crystal & space group & system & theory & remark & highest-frequency Γ mode without LO–TO splitting [cm-1] & observed \\
\hline
NaNiVO4 & Cmcm & - & PET-OMat-S (machine-learned potential) & without LO-TO splitting & 894 & - \\
cubic ScN & - & -1% isotropic strain within the (001) plane & PET-OMat-S (machine-learned potential) & without LO-TO splitting & 309 & ScN (Fm-3m): highest zone-centre phonon = 340.7 cm⁻¹ (film, spectroscopic ellipsometry) \\
monoclinic Al1 Cu1 O6 Si2 & C2/c & - & MACE-MPA-0 (machine-learned potential) & without LO-TO splitting & 1123 & - \\
HfVN2 & P-6m2 & +2.4% biaxial strain in the (0001) plane, other dimensions held & PET-OMat-S (machine-learned potential) & without LO-TO splitting & 631 & - \\
monoclinic Ca2 Hf1 O6 Ru1 & C2/m & - & MACE-MPA-0 (machine-learned potential) & without LO-TO splitting & 745 & - \\
cubic perovskite PbSnO₃ & Pm3̄m & - & CHGNet 0.3.0 (machine-learned potential) & without LO-TO splitting & 544 & - \\
TiTa2NbRu4 & Cmmm & - & PET-OMAD-S (machine-learned potential) & without LO-TO splitting & 253 & - \\
tetragonal Ni1 P4 Si3 & I4̄2m & under 6 GPa pressure & GGA-PBE & without LO-TO splitting & 519 & - \\
monoclinic In1 O7 Sc1 Si2 & C2 & - & MACE-MPA-0 (machine-learned potential) & without LO-TO splitting & 1083 & - \\
Heusler YAu₂In & - & - & r²SCAN & without LO-TO splitting & 147 & - \\
orthorhombic In1 S2 Sc1 Te1 & Imm2 & - & GGA-PBE & without LO-TO splitting & 351 & - \\
trigonal Ir1 Te2 & P3̄m1 & - & optB88-vdW & without LO-TO splitting & 159 & - \\